Simulation summary

Formula & Space group & System & Functional & Result & measured \\
\hline
CoRhGe$_{2}$ & Pmc2$_{1}$, orthorhombic & - & DFT (r2SCAN) & bulk modulus 160 GPa & - \\
SrCu2O3 & Cmmm & - & r2SCAN+U & density 5.50 g/cm³; energy above competing phases 10 meV/atom & - \\
La$_{2}$MgSi$_{2}$ & P4/mbm, tetragonal & compare: mixture & RPBE & volume in RPBE 25.95 Å³ per atom; formation energy in RPBE -0.657 eV per atom & - \\
BiSb$_{4}$Te$_{2}$ & R$\bar{3}$m, rhombohedral & - & r2SCAN+D4 & volume 32.0 Å³ per atom & - \\
KInO$_{2}$ & R$\bar{3}$m, rhombohedral & - & hybrid DFT (HSE06) & calculated least direct gap 3.87 eV; calculated band gap with spin-orbit coupling 3.73 eV & - \\
Na2AgSb & Cmcm & temperature: 300 & Boltzmann equation in r2SCAN+rVV10 & mean lattice thermal conductivity at 300 K by the Boltzmann equation in r2SCAN 1.40 W/(m K); lattice thermal conductivity in its worst direction at 300 K by the Boltzmann equation in r2SCAN 1.13 W/(m K); ratio of the best direction's lattice thermal conductivity to the worst's at 300 K by the Boltzmann equation in r2SCAN 1.66; mean width of the phonons, as a share of their frequency, at 300 K by the Boltzmann equation in r2SCAN 3.79 %; share of the lattice thermal conductivity that is tunnelling between modes at 300 K by the Boltzmann equation in r2SCAN 8.34 % & - \\
epsilon-iron monosilicide & - & - & DFT (r2SCAN) & density 6.35 g/cm³; energy above competing phases -18 meV/atom; cohesive energy 4.94 eV/atom; states at Fermi level 0.33 per eV per atom & density 6.1 g/cm³ (cubic, 298 K) \\
scandium aluminate & R3c, rhombohedral & - & HSEsol & volume 9.6 Å³ per atom & ScAlO3 (Pnma): volume 9.30 Å³/atom (293 K, diffraction) \\
Li$_{2}$Tl$_{3}$AgIn$_{6}$Se$_{12}$ & Cm, monoclinic & - & r2SCAN+rVV10 & density 6.49 g/cm³; energy above competing phases 38 meV/atom; cohesive energy 3.29 eV/atom & - \\
LiCd$_{8}$Be$_{6}$AlTe$_{16}$ & P$\bar{4}$, tetragonal & - & r2SCAN+rVV10 & volume 28.7 Å³ per atom & - \\
CsZr18Se4S12 & Cmmm & (001) surface & DFT (r2SCAN) & work function 1.14 eV & - \\
Ca$_{6}$NiCu$_{5}$As$_{6}$ & Amm2, orthorhombic & - & hybrid DFT (HSE06) & density 4.81 g/cm³; energy above competing phases 172 meV/atom & - \\